Calculated properties

According to DFT (r2SCAN), PdIrGe in P6$_{3}$mc has a computed bandgap energy of 0.00 eV.
According to r2SCAN-L, BaSbO$_{3}$ in R-3 has a computed bandgap energy of 0.86 eV. In the lab, BaSbO3 (breathing-distorted cubic perovskite, Fm-3m) shows a smallest direct gap of 2.54 eV (powder, 300 K, diffuse reflectance spectroscopy).
According to r2SCAN+D3(BJ)+SOC, Ag$_{2}$HgGeTe$_{4}$ in I-4 (biaxially strained by +0.75% in the (001) plane) has a computed bandgap energy of 0.00 eV.
According to Hartree-Fock, trigonal Se in P3121 (-1% biaxial strain in the (10-10) plane) has a computed bandgap energy of 7.67 eV. Experimentally, unstrained Se (hexagonal, P3121) has a band gap of 1.74 eV (300 K, direct).
At the hybrid DFT (HSE06) level, NiGaSb in R-3m shows a computed bandgap energy of 0.00 eV.
At the B3LYP level, SrO (strontium monoxide) in P4$_{2}$/mnm shows a computed bandgap energy of 4.04 eV. When SrO (phase not stated) is measured, the band gap is 5.7 eV (indirect, approximate).
According to hybrid DFT (HSE06), cubic calcium difluoride (-2.25% [111] uniaxial strain, lateral dimensions fixed) has a computed bandgap energy of 9.55 eV. Experimentally, unstrained CaF2 (Fm-3m) has a band gap of 12.0 eV.
At the hybrid DFT (HSE06) level, Al$_{5}$P$_{2}$As$_{3}$ in R3m shows a computed bandgap energy of 2.07 eV.
According to hybrid DFT (HSE06), MgCdZn$_{4}$O$_{6}$ in Pmm2 has a computed bandgap energy of 2.17 eV.
According to hybrid DFT (HSE06), Sc$_{2}$ZrTiIn$_{2}$ in P-3m1 has a computed bandgap energy of 0.00 eV.
According to vdW-DF2, RbLiSO$_{4}$ (lithium rubidium sulphate) in F-43m (cell parameters taken from CsLiSO$_{4}$) has a computed bandgap energy of 4.31 eV.
At the hybrid DFT (HSE06) level, monoclinic aluminum orthoniobate in C2/m shows a computed bandgap energy of 5.12 eV.